PBE+D3(BJ) gives GaNbS₄ (space group P-6m2) a volume per atom of 18.3 Å³ per atom.
SevenNet-0 (machine-learned potential) predicts that YScInAlO6 (space group R3) (+1.5% uniaxial strain along [1-100]) has a volume per atom of 12.2 Å³ per atom.
r2SCAN meta-GGA predicts that BaRh₂ (space group Fd-3m) has a volume per atom of 20.7 Å³ per atom.
As measured, RuTi (Pm-3m) has a volume of 14.42 Å³/atom (diffraction). DFT-LDA gives CsCl-type RuTi a volume per atom of 13.8 Å³ per atom.
GFN1-xTB (tight binding) predicts that Sn2GeSi5 (space group Pm) (+4.5% biaxial strain in the (100) plane) has a volume per atom of 25.7 Å³ per atom.
DFT (PBEsol) gives Al₃Cu₄Ru₃ (space group Pm) (at 2.5 GPa) a volume per atom of 12.6 Å³ per atom.
DFT (PBEsol) gives Ag₁₂SbSn₃ (space group Pmm2) a volume per atom of 18.3 Å³ per atom.
DFT-LDA predicts that Pt₃Se₅Te₃Zr (space group P3m1) has a volume per atom of 22.8 Å³ per atom.